| Formula | Symmetry | Functional | Remark | ΔE<sub>f</sub> [eV atom⁻¹] | observed |
|---|---|---|---|---|---|
| hafnium tungsten nitride (HfWN<sub>2</sub>) | P-6m2, #187 | PBEsol | - | -1.1 | - |
| strontium copper silicide (SrCu<sub>2</sub>Si<sub>2</sub>) | I4/mmm, #139 | LDA | - | -0.4 | - |
| Nb<sub>2</sub>TaCN<sub>2</sub> | P-6m2, #187 | SevenNet-l3i5 (machine-learned potential) | - | -0.8 | - |
| Mg4H5F3 | Imm2 | PBE | - | -1.4 | - |
| zirconium platinum germanide (ZrPtGe) | F-43m, #216 | PBEsol | - | -1.0 | - |
| NaO<sub>3</sub>Br | R3m, #160 | LAK | doubtful: it includes the strain energy of another functional's geometry | -0.7 | NaO3Br (P213): formation enthalpy = -334.1 kJ/mol (298.15 K, National Bureau of Standards evaluation of thermochemical measurements) |
| B2 TiRu | Pm-3m | PBEsol+SOC | - | -0.8 | formation enthalpy = -154 kJ/mol (by calorimetry) |
| tin aluminum carbide (SnAl<sub>2</sub>C<sub>2</sub>) | P-3m1, #164 | SevenNet-l3i5 (machine-learned potential) | - | 0.4 | - |
| InScN2 | P3m1 | PBE | - | -0.8 | - |
| Au<sub>2</sub>PdIn intermetallic | P3m1, #156 | PBE | doubtful: it includes the strain energy of another functional's geometry | -0.1 | - |
| GeC7 | P-43m | r2SCAN | doubtful: it includes the strain energy of another functional's geometry | 0.7 | - |
| NbTaMo<sub>2</sub> intermetallic | Fm-3m, #225 | PET-OMAD-S (machine-learned potential) | - | -0.1 | - |